DFT results

Q: What does HSEsol give for ScGa2InN4 (space group P3m1, trigonal) (-1% uniaxial strain along [0001])?
A: The calculated direct gap E_g,dir is 2.256 eV.

Q: What does GGA-PBE give for NiAs-type ScTe (started as NiAs type)?
A: The formation enthalpy is -1.2 eV atom⁻¹.

Task: estimate the GGA-PBEsol result for TaGaSr2O6 (space group C2/m, monoclinic) (remark: doubtful: it includes the strain energy of another functional's geometry).
Answer: formation enthalpy -2.8 eV atom⁻¹

Task: estimate the r²SCAN result for GeSiO4 (space group P21) (+1% uniaxial strain along [100]).
Answer: E_strain 0.040 meV per atom and σ_uniaxial (tensile > 0) 0.424 GPa

Q: What does PET-OMAD-S (machine-learned potential) give for Si-XII?
A: The elastic stiffness constant C44 is 37.16 GPa, the Poisson's ratio (Hill) is 0.287, the Vickers hardness (empirical model) is 6.185 GPa, the longitudinal wave velocity of the polycrystalline aggregate is 7.196 km/s, the polycrystalline shear wave velocity is 3.934 km/s and the elastic-constant Debye temperature T_D is 501.9 K.
Measurements on Si (Fd-3m) find a longitudinal speed of sound of 8430 m/s, a transverse speed of sound of 5.4 km/s and a Debye temperature of 640 K (bulk value). Measurements on Si (cubic, Fd-3m) find a Knoop hardness of 1150 kgf/mm² (298 K). Measurements on Si (diamond, Fd-3m) find a Poisson's ratio of 0.27 (single crystal, 300 K).

Q: What does PET-OMAD-S (machine-learned potential) give for NbTaN2 (space group P3m1, trigonal) (remark: without LO-TO splitting)?
A: The highest-frequency Γ mode without LO–TO splitting is 624 cm^-1.

Q: What does PET-MAD-S 1.6 (machine-learned potential) give for Mg4S3Te (space group Cm)?
A: The compression modulus is 51 GPa.

Task: estimate the PBE+U result for VInO2 (space group Fd-3m, cubic).
Answer: formation enthalpy -1.6 eV atom⁻¹

Task: estimate the MACE-MPA-0 (machine-learned potential) result for SMoO6 (space group P4/mmm).
Answer: elastic stiffness constant C44 79.89 GPa

Task: estimate the GGA-PBE result for MgGeO2 (space group P3m1, trigonal).
Answer: mass density 3.449 g/cc, mean nearest-neighbour (NN) spacing 2.014 Å, lattice constant a 3.333 Å, c 12.91 Å and mean Ge-site bond distance (CN = 4) 2.379 Å

Task: estimate the GGA-PBEsol result for B3 BeSe (-1% uniaxial strain along [110]).
Answer: average volume per atom 17 Å^3/atom

Q: What does GFN1-xTB (tight binding) give for fcc Cu?
A: The average volume per atom is 14 Å^3/atom.
In the lab, it shows a volume of 11.81 Å³/atom (diffraction).

Task: estimate the HSE result for HfGeO4 (space group P-4m2, tetragonal).
Answer: calculated direct gap E_g,dir 2.510 eV

Q: What does optB88-vdW give for PbGe5C2 (space group P3m1, trigonal)?
A: The average volume per atom is 22 Å^3/atom.

Task: estimate the WC result for Sn2Co3Mn3 (space group P-4m2, tetragonal) (-0.8% biaxial strain in the (001) plane).
Answer: density of states within about 0.2 eV of the Fermi energy 1.160 states/eV per atom, spin polarization near the Fermi level -45.32 % and largest local magnetic moment (spin contribution) 2.917 μ_B

Task: estimate the GGA-PBEsol result for Ca3PCl3 (space group Pm-3m) (+3.6% shear strain between [110] and [001]).
Answer: lowest Γ-point phonon frequency excluding acoustic modes (imaginary reported as negative) 64.75 cm^-1, relative permittivity ε_r (electronic contribution, averaged over directions) 4.640 and orientationally averaged refractive index in the long-wavelength limit 2.154

Q: What does DFT-LDA give for ZnCaO2 (space group P-4m2, tetragonal)?
A: The calculated direct gap E_g,dir is 1.973 eV.

Q: What does SCAN give for hexagonal InNi2 (at 6 GPa) (remark: doubtful: the average over energy may be far from the value at the Fermi level itself, and can even change the other way)?
A: The density of states within about 0.2 eV of the Fermi energy is 0.624 states/eV per atom.

Task: estimate the GGA-PBE result for cubic spinel SnCd2O4.
Answer: compression modulus 125 GPa

Task: estimate the r²SCAN result for GaScO3 (space group Cm, monoclinic).
Answer: static relative permittivity 17

Q: What does GGA-PBEsol give for D022 Al3Ta (+1% uniaxial strain along [110])?
A: The average volume per atom is 16 Å^3/atom.
In the lab, unstrained Al3Ta (I4/mmm) shows a volume of 15.75 Å³/atom (293 K, diffraction).

Q: What does GGA-PBE give for rutile HfO2 (space group P42/mnm) (remark: doubtful: it includes the strain energy of another functional's geometry)?
A: The formation enthalpy is -3.5 eV atom⁻¹.
Experiment gives HfO2 (phase not stated) a formation enthalpy of -271.1 kcal/mol (298 K).

Task: estimate the CHGNet 0.3.0 (machine-learned potential) result for hexagonal MoP (-1.5% biaxial strain in the (0001) plane) (remark: without LO-TO splitting).
Answer: highest-frequency Γ mode without LO–TO splitting 259 cm^-1
In experiments on unstrained MoP (P-6m2), the highest zone-centre phonon is 409 cm⁻¹ (single crystal, Raman at room temperature).

Task: estimate the GGA-PBEsol result for Fe5Pt2Ni3 (space group P2/m).
Answer: net magnetic moment μ 1.6 Bohr magnetons per atom